Experiment gives Ir (Fm-3m) a volume of 14.15 Å³/atom (diffraction).
Task: estimate the PET-MAD-S 1.6 (machine-learned potential) result for face-centered cubic Ir.
Answer: volume per atom 14.3 A^3/atom

Task: estimate the PET-OMAD-S+D3(BJ) (machine-learned potential) result for CdGeBr6 in R3 (remark: without LO-TO splitting).
Answer: top zone-centre optical mode 230 cm^-1

In the lab, unstrained TaRu (P4/mmm) shows a volume of 15.96 Å³/atom (diffraction).
Task: estimate the PET-OMAD-S (machine-learned potential) result for TaRu in P4/mmm (+2.4% uniaxial strain along [100]).
Answer: volume per atom 15.5 A^3/atom

Task: estimate the DFT (PBE) result for HfZrNbN3 in P3m1 (+1.2% biaxial strain in the (10-10) plane).
Answer: volume per atom 11.7 A^3/atom